First-principles data

ScYO3 (R32) by r²SCAN+rVV10 -> calculated band gap 4.93 eV [lab value: ScYO3 (amorphous): band gap = 6.0 eV (film)]
W2TeO9 (P4/mmm), +2% biaxial (001) strain at constant perpendicular cell length by r²SCAN (remark: doubtful: the gap is so narrow that the bands may be crossed or inverted) -> calculated band gap 0.09 eV
CdSnO2 (P21/m), at 8 GPa by mBJ -> calculated band gap 0.64 eV
SnSrO2 (P21/m) by HSE06 -> calculated band gap 2.61 eV
SnSiO4 (P21) by PBEsol -> calculated band gap 3.14 eV
TiGeO4 (Cmmm) by GW (G0W0@PBEsol) -> calculated band gap 2.89 eV
Mn3SnN (R-3m), +1% biaxial strain in the (0001) plane by PBE -> calculated band gap 0.00 eV
NaMnO2 (P-1), +1% uniaxial strain along [001], other dimensions held by r²SCAN -> calculated band gap 2.20 eV
Al2B3N5 (R3m) by HSEsol -> calculated band gap 3.97 eV
InAlS3 (Cm) by GW (G0W0@PBE) -> calculated band gap 1.95 eV
B2NAs (R3m), in the unit cell of B2NP by LDA -> calculated band gap 0.00 eV
Mg2AsI (R3m), in the unit cell of Mg2AsBr by LDA -> calculated band gap 0.86 eV
2H-copper scandium oxide, -3% (0001) biaxial strain by PBE -> calculated band gap 2.27 eV [lab value: unstrained CuScO2 (3-layer polytype, R-3m): optical gap = 3.88 eV (powder, UV-vis absorption spectra)]
La2TeO6 (R-3) by GW (G0W0@PBEsol) -> calculated band gap 5.67 eV [lab value: La2TeO6 (P212121): band gap = 4.3 eV (powder, diffuse reflectance)]
chromium(III) nitride (CrN) (P-6m2), -1.2% (11-20) biaxial strain by PBE -> calculated band gap 0.00 eV
cubic SrTiO3 (Pm-3m) by GW (G0W0@PBE) -> calculated band gap 3.42 eV [lab value: band gap = 3.1 eV (cubic perovskite)]
sodium monosulfide (Na2S) (P63/mmc) by HSE06@PBE -> calculated band gap 2.59 eV
Mo2Se3S, sheet by PBE -> calculated band gap 1.49 eV
AlInMgO4 (R3m) by PBE0 -> calculated band gap 4.78 eV
Al2InAs3 (P3m1) by GW (G0W0@PBE) -> calculated band gap 1.34 eV
thorium disilicide (ThSi2) (Fm-3m) by PBEsol -> calculated band gap 0.00 eV [lab value: ThSi2 (α, Cc): band gap = 0 eV (a metal, no gap)]
NiLaBN (P4/nmm), +2.4% (110) biaxial strain by r²SCAN -> calculated band gap 0.00 eV [lab value: unstrained NiLaBN (P4/nmm): band gap = 0 eV (a metal, no gap)]
Sn3SiO8 (P2/m), at 20 GPa by HSE06@PBE -> calculated band gap 4.38 eV
Ta4C3Si (P63/mmc) by r²SCAN+SOC -> calculated band gap 0.00 eV